Simulation summary

[GGA-PBE] VRbCl3 (P63/mmc): calculated energy gap = 0.45 eV
[GW (G₀W₀@PBEsol)] zinc-blende ZnSe (F-43m), (001) plane strained biaxially by -4.5%: calculated energy gap = 2.06 eV [experiment: unstrained ZnSe (cubic, F-43m): band gap 2.6 eV]
[HSE06@PBE] alpha-Ga2O3 (R-3c), -1.2% biaxial strain in the (0001) plane: calculated energy gap = 4.70 eV [experiment: unstrained Ga2O3 (α, corundum, R-3c): band gap 5.1 eV]
[GGA-PBE] AlO (aluminum monoxide) (F-43m): calculated energy gap = 0.00 eV
[GGA-PBE] Ni5Co4Fe2Mn (Pmmm): calculated energy gap = 0.00 eV
[optB88-vdW] Al3InSbAs3 (R3m): calculated energy gap = 0.00 eV
[GGA-PBEsol] orthorhombic barium chloride: calculated energy gap = 5.15 eV
[HSE06@PBE] NbAlCa2S6 (R3): calculated energy gap = 2.36 eV
[GGA-PBEsol] Zr3SiO8 (P2/m), using the Ti3SiO8 cell parameters (remark: doubtful: a control may not isolate what it is meant to, or may not be quite as described): calculated energy gap = 2.75 eV
[rSCAN] Ru2Ni (Immm): calculated energy gap = 0.00 eV
[GW (G₀W₀@PBE)] Ge3SnO8 (P2/m): calculated energy gap = 3.13 eV
[GGA-PBEsol] SnTiBiLiO6 (R3), +2.25% axial strain in the [11-20] direction: calculated energy gap = 2.26 eV
[GFN1-xTB (tight binding)] 27R-silicon carbide: calculated energy gap = 2.33 eV [experiment: SiC (6H, P63mc): band gap 3.0 eV (UV-Vis-NIR transmission)]
[PBE0@PBE] AlBN2 (P3m1), -1.2% uniaxial strain along [0001]: calculated energy gap = 6.33 eV
[PBE+D3(BJ)] AlBP2 (P-3m1), at 0.5 GPa: calculated energy gap = 0.00 eV
[PBE+U] BaSrHfTiO6 (F-43m), at 5 GPa: calculated energy gap = 2.98 eV
[HSE] Ga4PN3 (P-43m): calculated energy gap = 0.69 eV
[GGA-PBE] WSiC2 (P63mc), -4.5% axial strain along [0001] at fixed cross-section: calculated energy gap = 0.00 eV
[GGA-PBE] Mo7WN8 (Cm): calculated energy gap = 0.00 eV
[r²SCANh] InSc4N5 (C2/m): calculated energy gap = 1.74 eV
[HSE06@PBE] Ge2Bi2Te5 (Cm) (remark: doubtful): calculated energy gap = 0.48 eV
[GGA-PBE] Sc5InN6 (P2/m), +2.4% biaxial strain in the (001) plane: calculated energy gap = 0.47 eV
[WC] Fe2WHf (Pmmm), using the HfWRu2 cell parameters: calculated energy gap = 0.00 eV
[HSE] InSc4YN6 (C2/m): calculated energy gap = 1.84 eV